Computed values

formula & symmetry & system & functional & result & expt. \\
\hline
rhombohedral VCl$_3$ & No. 148 & - & r2SCAN+U+rVV10 & volume 23.1 Å3/atom & volume = 22.62 Å³/atom (diffraction) \\
half-Heusler TiNiSb & - & at the r2SCAN geometry & DFT-HSE06 & theoretical VBM–CBM gap 0.00 eV & - \\
alpha-NiS & - & - & BLYP & volume 14.6 Å3/atom & volume = 13.71 Å³/atom (300 K, diffraction) \\
cubic ZrTe$_3$O$_8$ & No. 206 & - & DFT-r2SCAN & cell parameter a 11.391 Å & a = 11.308 Å (293 K, diffraction) \\
CdCl2-type NiCl2 & R-3m & - & DFT-HSE06 & formation energy per atom -1.27 eV per atom & formation enthalpy = -305.3 kJ/mol, or -1.055 eV/atom (298 K) \\
monoclinic Ga$_2$O$_3$ & - & - & DFT (LDA) & cell parameter a 12.135 Å; b-axis lattice constant 3.016 Å; lattice parameter c 5.751 Å; angle β between lattice vectors a and c 103.75 degrees & a = 4.982, c = 13.433 Å (298 K, on the paper's own axes) \\
AuBe5-type ZrNi$_5$ & - & - & DFT-PBE & Zr spin moment 0.02 μB; Ni spin moment 0.28 μB & - \\
C15 TaCo2 & Fd-3m & - & r2SCAN-L & volume 12.7 Å3/atom & volume = 12.59 Å³/atom (diffraction) \\
joegoldsteinite (MnCr$_2$S$_4$) & - & - & B3LYP & theoretical VBM–CBM gap 2.55 eV & - \\
monoclinic CrP$_4$ & No. 15 & - & revPBE & volume 15.2 Å3/atom & - \\
In(OH)3 & R-3 & - & r2SCAN+D4 & cell parameter a 11.290 Å; lattice parameter c 6.838 Å & - \\
K2NiF4-type Ba$_2$ZrS$_4$ & - & using the r2SCAN-rVV10 relaxed structure & r2SCANh & theoretical E$_g$ (direct) 1.58 eV & - \\